DFT results

[PBEsol] tetragonal Co4AgRu5 (No. 123), under uniaxial strain of -2% in the [100] direction (remark: doubtful): maximum site-projected spin moment = 0.807 μ_B
[mBEEF] monoclinic C16H28CuN2O2 (No. 15), (100)-plane biaxial strain: -0.75%: maximum site-projected spin moment = 0.628 μ_B
[PBEsol] FeCuC5N6O (I4mm): maximum site-projected spin moment = 0.627 μ_B
[r2SCAN] monoclinic nickel tungsten oxide (No. 13), at a pressure of 2 GPa: maximum site-projected spin moment = 1.659 μ_B; vs experimental value: NiWO4 (P2/c): ordered moment = 2.25 μB (for Ni, by neutron diffraction, on a single crystal)
[MS-B86bl] tetragonal americium(III) oxybromide (No. 129): maximum site-projected spin moment = 6.074 μ_B
[r2SCAN] trigonal RaMnWO6 (No. 149), at a pressure of 6 GPa: maximum site-projected spin moment = 2.807 μ_B
[r2SCAN] rhombohedral H4MnAs3NS6 (No. 146), ε_biax = +2.25% in the (0001) plane, all other strains zero: maximum site-projected spin moment = 4.466 μ_B, elastic strain energy = 3.939 meV atom⁻¹, ⟨σ_∥⟩ (tension positive) = 1.437 GPa
[LC-ωPBE] cubic Sr3NiO4 (No. 221) (remark: not the ground state): maximum site-projected spin moment = 1.773 μ_B
[WC] AmO2 (Fm-3m): maximum site-projected spin moment = 4.957 μ_B
[HSE06] FeMnSe3 (Cmc21): maximum site-projected spin moment = 3.715 μ_B
[vdW-DF] stibivanite-2M (Sb2VO5), spin-polarized, FM: maximum site-projected spin moment = 1.009 μ_B
[HSE06] cubic manganese ditelluride (No. 227): maximum site-projected spin moment = 3.982 μ_B; vs experimental value: MnTe2 (Pa-3): ordered moment = 4.28 μB (for Mn, 4 K, neutron diffraction)
[rVV10] triclinic C10H14N4NiO10 (No. 2): maximum site-projected spin moment = 1.602 μ_B
[r2SCAN] rhombohedral HgRhF6 (No. 148): maximum site-projected spin moment = 0.643 μ_B
[MS1] rhombohedral Ba4TiRu3O12 (No. 166): maximum site-projected spin moment = 1.126 μ_B
[HSE12s] Rb3CrTe4 (I-43m), -1% biaxial strain in the (001) plane: maximum site-projected spin moment = 3.269 μ_B